DFT results

ordered inverse spinel magnesium orthotitanate, (001)-plane biaxial strain: -3%
functional: AM05
me*: 3.76 m0

zinc-blende GaSb (F-43m)
functional: optB88-vdW
bulk modulus K: 43 GPa
expt.: bulk modulus = 56 GPa (polycrystal, 298 K)

Mo3PtTe8 (Pmm2), +1.5% equibiaxial strain in (010), other strain components zero
functional: DFT (LDA)
DOS within ~0.4 eV of EF: 0.420 states/eV per atom

fluorite-type zirconium dihydride
functional: CHGNet 0.3.0 (machine-learned potential)
lowest zone-center optical phonon frequency (negative if imaginary): 810.2 1/cm

Ni2Pd5Co3 (P3m1), pressure: 5 GPa
functional: DFT-PBE
atomic volume: 13.0 Å^3/atom

Zn5NiMn4 (Cmmm), (001)-plane biaxial strain: +3%
functional: DFT-PBEsol
total magnetic moment per atom: 1.15 μB/atom

PbGeO2 (P4mm)
functional: DFT (LDA)
me*: 0.29 m0

Mg3Hg2S4Se (R3m), (0001)-plane biaxial strain: +1%
functional: DFT-PBEsol
remark: doubtful: the gap is so narrow that the bands may be inverted
me*: 0.08 m0

KRb2AsF6 (Fm-3m), +2.25% [001]/[110] shear strain
functional: HSE06@PBE
calculated Eg^dir: 5.964 eV

trigonal Te (P3221), +1.6% uniaxial strain along [11-20], other dimensions held
functional: PBE+D3(BJ)
lowest zone-center optical phonon frequency (negative if imaginary): 80.16 1/cm

ZnCdSSe (P3m1)
functional: DFT-PBE
remark: without LO-TO splitting
top zone-centre optical mode: 264 1/cm

cesium hexafluorobismuthate (R-3), (0001)-plane biaxial strain: +1%
functional: HSE06@PBE
calculated Eg^dir: 5.066 eV

MnCdSe2 (Cm)
functional: MACE-MPA-0 (machine-learned potential)
atomic volume: 28.3 Å^3/atom

tetragonal BaTiO3 (P4mm)
functional: DFT-PBEsol
calculated band gap: 1.82 eV
expt.: band gap = 3.2 eV

NiCo2Ir (P-6m2)
functional: PET-OMat-S (machine-learned potential)
formation energy per atom: 0.06 eV per atom

ZnBa2H6 (I4/mmm)
functional: PET-MAD-S 1.6 (machine-learned potential)
G_VRH: 30.11 GPa
modulus of elasticity (Hill average): 71.10 GPa
C11: 79.15 GPa
C12: 4.28 GPa
C13: 25.89 GPa
C33: 64.15 GPa